Simulation summary

monoclinic CdMnPI [Cm], +2% biaxial strain in the (001) plane; rSCAN; magnetic moment per atom 0.00 μB per atom
tetragonal Mn7PtPd6 [P4/mmm]; GGA-PBEsol; volume 14.4 Å^3/atom
InNbO4 [Cmmm], -1% biaxial strain in the (001) plane; GGA-PBEsol; unit-cell parameter a 6.695 Å; unit cell dimension b 6.910 Å; unit-cell edge length c 3.155 Å; theoretical density 6.183 g/cm³; average nearest-neighbor distance ⟨dNN⟩ 1.994 Å; shortest Nb nearest-neighbour distance 1.940 Å
delta′-niobium mononitride [P63/mmc]; PET-OMat-S (machine-learned potential); shear modulus (VRH average) 178.2 GPa; Hill Young's modulus EH 445.9 GPa; energy per atom referenced to the WC-type structure 208.7 meV atom⁻¹; Poisson's ratio νH in the Hill approximation 0.252; polycrystalline longitudinal sound velocity 8.204 km/s; transverse wave speed cT in a polycrystalline solid 4.726 km/s; vs experimental value: NbN (hexagonal epsilon, P63/mmc): shear modulus 201 GPa (ceramic, 300 K, ultrasonic measurements); NbN (hexagonal epsilon-NbN, P63/mmc): Poisson's ratio 0.272 (ceramic, 300 K, ultrasonic interferometry), longitudinal speed of sound 8.77 km/s (ceramic, 300 K, ultrasonic interferometry), transverse speed of sound 4.91 km/s (ceramic, 300 K, ultrasonic interferometry); NbN (hexagonal): Young's modulus 480 GPa
orthorhombic CdMnTe2 [Pmmm]; CHGNet 0.3.0 (machine-learned potential); volume 27.1 Å^3/atom
monoclinic TiPt7Si8 [Pm]; MACE-MPA-0 (machine-learned potential) (remark: without LO-TO splitting); top zone-centre optical mode 364 cm^-1
trigonal NaSbTe2 [P3m1]; PET-OMat-S (machine-learned potential) (remark: without LO-TO splitting); top zone-centre optical mode 185 cm^-1
cubic Ru7Co [Im-3m], on the lattice of Fe7Co; GGA-PBE; average nearest-neighbor distance ⟨dNN⟩ 2.467 Å; average of the 8 shortest interatomic distances from the Ru site 2.467 Å
tetragonal HfGeN2 [P4/mmm]; r²SCAN; formation enthalpy -0.62 eV per atom
Pb3ZrTi2O9 [Cm]; MACE-MPA-0+D3(BJ) (machine-learned potential); minimum optical phonon frequency ω_min at the Γ point (imaginary modes negative) 37.63 cm^-1
tetragonal hafnium silicon selenide (HfSiSe) [P4/nmm]; PBE+D3(BJ); minimum optical phonon frequency ω_min at the Γ point (imaginary modes negative) 97.22 cm^-1
ZrTi3O8 [P2], at 15 GPa; GGA-PBEsol; minimum optical phonon frequency ω_min at the Γ point (imaginary modes negative) 81.26 cm^-1
WMo2ReS8 [P3m1], +1% biaxial strain in the (0001) plane; optB88-vdW; spin polarisation of the electronic states near the Fermi level 15.51 %; largest atomic spin magnetic moment 0.391 μB
Al [Ia-3], at 2.5 GPa; MACE-MPA-0 (machine-learned potential); volume 22.5 Å^3/atom; vs experimental value: Al (Fm-3m) at ambient pressure: volume 16.60 Å³/atom (diffraction)
trigonal PbGe2SnTe5 [P3m1]; vdW-DF; mean density of states in a window of roughly ±0.2 eV centred on EF 0.416 states/eV per atom
rhombohedral Ca3Pt3CdPb [R-3m]; GGA-PBE; minimum optical phonon frequency ω_min at the Γ point (imaginary modes negative) -86.92 cm^-1
rhombohedral Li7ZrO6 [R3]; GGA-PBEsol; mean density of states in a window of roughly ±0.4 eV centred on EF 0.397 states/eV per atom
rhombohedral PbMgSSe [R3m]; GW (G₀W₀@PBE); calculated minimum direct band gap 2.878 eV
Fe2Pt3Ni3 [P-4m2]; MACE-MPA-0 (machine-learned potential) (remark: without LO-TO splitting); top zone-centre optical mode 239 cm^-1
Ba2LaTaO6 [R-3]; GGA-PBE; volume 16.6 Å^3/atom
monoclinic ScNi6C2Te2 [Pm], +2.4% biaxial strain in the (100) plane; GGA-PBEsol; volume 14.7 Å^3/atom
monoclinic Ge3SiO8 [P2/m]; GGA-PBE; theoretical density 5.556 g/cm³; average nearest-neighbor distance ⟨dNN⟩ 1.854 Å; unit-cell parameter a 4.420 Å; unit cell dimension b 2.852 Å; unit-cell edge length c 8.866 Å; conventional-cell β 90.40 deg
AlB2P3 [P3m1], +0.5% uniaxial strain along [0001]; GLLB-SC; calculated minimum direct band gap 1.905 eV
trigonal W2Mo2S5Se3 [P3m1]; r²SCAN+D3(BJ); unit-cell parameter a 3.215 Å; unit-cell edge length c 25.27 Å; theoretical density 7.022 g/cm³; average nearest-neighbor distance ⟨dNN⟩ 2.435 Å; shortest S nearest-neighbour distance 2.403 Å; distance from S to its farthest first-shell neighbor 2.415 Å
AlNbO4 [P21/c]; GGA-PBE; directionally averaged hole effective mass (harmonic mean) 1.573 mₑ
Zr3HfO8 [P-4m2], +1.5% biaxial strain in the (001) plane; GGA-PBEsol; calculated minimum direct band gap 3.855 eV
monoclinic zirconium titanate (ZrTiO4) [P21]; r²SCAN; formation enthalpy -3.53 eV per atom; vs experimental value: ZrTiO4 (Pbcn): formation enthalpy -2024.1 kJ/mol (298 K)
cubic Sn3Si5 [P-43m]; GGA-PBEsol; minimum optical phonon frequency ω_min at the Γ point (imaginary modes negative) 65.05 cm^-1
orthorhombic Al4P2BiSb [Pmm2]; PET-OMAD-S (machine-learned potential) (remark: without LO-TO splitting); top zone-centre optical mode 382 cm^-1
orthorhombic CdZnSnO4 [Imma], -4.5% uniaxial strain along [100]; MACE-MPA-0 (machine-learned potential); energy difference ΔE with respect to the unstrained lattice 9.298 meV atom⁻¹; uniaxial normal stress (compression negative) -5.004 GPa
rhombohedral Mn3FeSi4 [R3]; MACE-MPA-0 (machine-learned potential); volume 11.6 Å^3/atom
trigonal MgZnO2 [P3m1]; HSE06@PBE; calculated minimum direct band gap 3.088 eV; vs experimental value: MgZnO2 (alloy, P63mc): band gap 4.5 eV (film)